- rhombohedral AsCdPTi (R3m), +2% (0001) biaxial strain, out-of-plane dimension fixed: PBEsol lowest optical phonon at the zone centre (negative if imaginary) 52.33 cm⁻¹
- trigonal Mo₂S₅Se₃V₂ (P3m1), under uniaxial strain of -0.8% in the [11̄00] direction: PBE+D3(BJ) volume 17.8 Å³ per atom
- rhombohedral AgBiO₂ (R3̄m): PBEsol energy relative to the P4mm structure -140.5 meV/atom
- hexagonal CrLi₆Na₂O₆ (P6₃cm): PBE+U largest spin moment on one atom 1.960 μB
- orthorhombic BaO₃Ti (Amm2): LDA formation energy -3.48 eV per atom; vs experiment: BaO3Ti (P4mm): formation enthalpy -1660 kJ/mol (298 K, Barin's thermochemical tables)
- trigonal Se: r2SCAN+rVV10 (remark: doubtful: it relaxed to a cell whose proportions differ from the given one's by over 8%) calculated smallest direct gap 1.212 eV; vs experiment: smallest direct gap 1.95 eV (at an unstated temperature)
- trigonal AlGa₃N₂P₂ (P3m1): PET-OMat-S (machine-learned potential) volume 15.8 Å³ per atom
- orthorhombic AgAuCl₃Cs (Ama2): PBE0@PBE calculated band gap 4.23 eV
- tetragonal ordered Mg₀.₅Hg₀.₅S (P4̄m2), (001) plane strained biaxially by -2.4%: PBE+D3(BJ) calculated smallest direct gap 1.135 eV
- tetragonal Co₂GaSn (P4/mmm), under 6 GPa pressure: LDA (remark: doubtful: the average over energy may be far from the value at the Fermi level itself, and can even change the other way) density of states within about 0.2 eV of the Fermi level 0.465 states/eV per atom, spin polarisation near the Fermi level 12.24 %
- zinc blende SZn (F4̄3m), under uniaxial strain of +0.8% in the [001] direction: PBE electron effective mass 0.17 electron masses; vs experiment: unstrained SZn (F-43m): electron mass 0.2 m_e (infrared cyclotron resonance in pulsed fields)
- cotunnite-type CaH2 (Pnma), -2.4% biaxial strain in the (010) plane, other dimensions held: HSE06@PBE calculated smallest direct gap 5.067 eV
- rhombohedral CdMnTe₂ (R3m), same cell size and shape as MnHgTe₂: PBEsol mean distance to the nearest neighbour 2.721 Å, mean distance from the Cd site to its 4 nearest neighbours 2.804 Å
- H2CdSnO4 (Pm): MACE-MPA-0 (machine-learned potential) shear modulus (Hill average) 51.03 GPa, Young's modulus (Hill average) 130.1 GPa
- cubic F₆K₂Sn (Fm3̄m): PET-OMat-S (machine-learned potential) volume 18.2 Å³ per atom
- trigonal BiNbS₂Se₂ (P3m1): PBE+D3(BJ) formation energy -0.44 eV per atom
- hexagonal GaLu₂O₆Sc (P6̄m2), under uniaxial strain of +1.5% in the [11̄00] direction: vdW-DF2 hole mass (harmonic mean over directions) 1.380 m_e
- orthorhombic BrCuHgS (Pmma), (100) plane strained biaxially by +1%: PBE electron effective mass 0.28 electron masses
- trigonal CGe₃ (P3m1), (101̄0) plane strained biaxially by +1.2%: GFN1-xTB (tight binding) volume 18.6 Å³ per atom
- rhombohedral GaLuO₃ (R3c): PBE (remark: doubtful) hole mass (harmonic mean over directions) 6.847 m_e
- tetragonal Ba₂CuO₆Tl₂: SevenNet-l3i5 (machine-learned potential) volume 16.6 Å³ per atom; vs experiment: Ba2CuO6Tl2 (Cmce): volume 15.87 Å³/atom (diffraction)
- monoclinic CoNi₄Si₁₀ (C2/m), (001) plane strained biaxially by -0.5%: MACE-MPA-0 (machine-learned potential) volume 13.3 Å³ per atom
- tetragonal BaBiNaO₆Zr (P4/nmm): PBE (remark: doubtful) hole mass (harmonic mean over directions) 1.478 m_e
- rhombohedral Bi₂O₆SnSr (R32): LAK (remark: doubtful: it includes the strain energy of another functional's geometry) formation energy -1.65 eV per atom
- orthorhombic ordered In₀.₄Al₀.₆P (Imm2): PET-OMAD-S+D3(BJ) (machine-learned potential) (remark: without LO-TO splitting) highest zone-center phonon 448 cm⁻¹
- Ba2YNbO6 (Fm-3m): GW (G0W0 from PBEsol) calculated band gap 4.57 eV; vs experiment: band gap 3.8 eV (powder, diffuse reflectance)
- monoclinic Ge₂SnTe₃ (C2/m): PBEsol (remark: doubtful: it includes the strain energy of another functional's geometry) formation energy -0.13 eV per atom
- tetragonal PPbTeY (P4/mmm): PBE density 6.526 g/cm³, mean distance to the nearest neighbour 3.060 Å, lattice constant a 4.327 Å, lattice constant c 6.180 Å, mean distance from the Te site to its 6 nearest neighbours 3.070 Å
- CsCl-type LaZn: PBE density of states within about 0.2 eV of the Fermi level 1.066 states/eV per atom, mean Fermi velocity 4.025 10⁵ m/s
- monoclinic HfSe₄Ta (P2/m), shear strain of +0.75% between the [010] and [001] directions: PBE+D3(BJ) mean distance to the nearest neighbour 2.612 Å, shortest distance from Se to its first shell of neighbours 2.603 Å, longest distance from Se to its first shell of neighbours 2.656 Å
- monoclinic AlN₃ScY (C2/m): PW91 (remark: doubtful: it includes the strain energy of another functional's geometry) energy relative to the Imm2 order -1.491 meV/atom
- cubic Laves phase Co₂Nb, (001) plane strained biaxially by -1%: PBE density 9.331 g/cm³, mean distance to the nearest neighbour 2.488 Å, shortest distance from Nb to its first shell of neighbours 2.762 Å, longest distance from Nb to its first shell of neighbours 2.899 Å, strain normal to the (001) plane 0.975 %